Calculated properties

formula & space group & functional & remark & result & lab value \\
\hline
MnNpO$_{4}$ (manganese neptunium oxide) & No. 65 & HSE06 & - & calculated least direct gap 0.76 eV & - \\
Sr$_{3}$SbN & No. 194 & HSE06 & - & calculated least direct gap 1.51 eV; calculated band gap with spin-orbit coupling 1.45 eV; calculated least direct gap with spin-orbit coupling 1.45 eV & Sr3SbN (Pm-3m): band gap = 1.15 eV (powder, diffuse reflectance), optical gap = 1.15 eV (at an unstated temperature, by diffuse reflectance, on a powder) \\
FrAgPuSe$_{3}$ (francium silver plutonium selenide) & No. 63 & HSE06 & - & calculated least direct gap 1.19 eV & - \\
TlYIn2Br6 & R3 & r²SCAN+rVV10 & - & calculated least direct gap 3.18 eV; calculated band gap with spin-orbit coupling 2.91 eV & - \\
Ag$_{2}$CrO$_{4}$ (silver chromium oxide) & No. 121 & HSE06 & - & calculated least direct gap 2.14 eV; calculated band gap with spin-orbit coupling 2.11 eV & Ag2CrO4 (orthorhombic, Pnma): band gap = 1.74 eV (powder, UV-vis diffuse reflectance) \\
RbEuSiS4 & P212121 & HSE06 & - & calculated least direct gap 1.04 eV & - \\
CsTc(SO4)2 & P-3 & HSE06 & - & calculated least direct gap 2.36 eV & - \\
LiPaTiS4 & Imma & HSE06 & - & calculated least direct gap 0.42 eV & - \\
Na$_{2}$PuSn$_{3}$Se$_{6}$ (sodium plutonium tin selenide) & No. 12 & r²SCAN+rVV10 & - & calculated least direct gap 0.26 eV; calculated band gap with spin-orbit coupling 0.06 eV & - \\
Cs$_{2}$IrBr$_{4}$Cl$_{2}$ & No. 139 & HSE06 & - & calculated least direct gap 1.12 eV & - \\
Fr$_{2}$NaHoBr$_{6}$ (francium sodium holmium bromide) & No. 225 & HSE06 & 4f levels left out & calculated least direct gap 5.58 eV; calculated band gap with spin-orbit coupling 5.42 eV; calculated least direct gap with spin-orbit coupling 5.42 eV & - \\
Rb2KRuO4 & C2 & HSE06 & - & calculated least direct gap 2.23 eV & - \\